First-principles data

monoclinic Ga2In2O8Sn (C2/m) by r2SCAN => volume 12.2 Å³/atom
monoclinic Hf2Te6Ti (C2/m), -2% biaxial strain in the (100) plane by rev-vdW-DF2 => volume 29.1 Å³/atom
C14H10N4O4 (P-1), -1.6% uniaxial strain along [100] by HSE06+D3(BJ) => volume 10.5 Å³/atom; vs lab value: unstrained C14H10N4O4 (P-1): volume 10.53 Å³/atom (298 K, diffraction)
rhombohedral I6In2NaY (R3) by PBEsol => volume 41.0 Å³/atom
rhombohedral Ga6O (R-3m) by PBEsol => volume 20.4 Å³/atom
CaMgCo4 (F-43m), +1.5% uniaxial strain along [001] by PBEsol => volume 13.9 Å³/atom
orthorhombic Ir3Ni4 (Imm2) by r2SCAN => volume 12.3 Å³/atom
Hf2N2Se (P63/mmc) by r2SCAN => volume 14.8 Å³/atom
CaAg2 (P6/mmm) by PBEsol+D3(BJ) (remark: doubtful: it relaxed to a cell whose proportions differ from the given one's by over 8%) => volume 20.6 Å³/atom; vs lab value: CaAg2 (Imma): volume 23.05 Å³/atom (diffraction)
CdH2 (Pbcn) by PBEsol => volume 11.3 Å³/atom
trigonal CsPdRbSi2 (P3m1) by PET-OMat-S (machine-learned potential) => volume 43.8 Å³/atom
orthorhombic ClH2ISi (Pna2_1) by rVV10 => volume 23.0 Å³/atom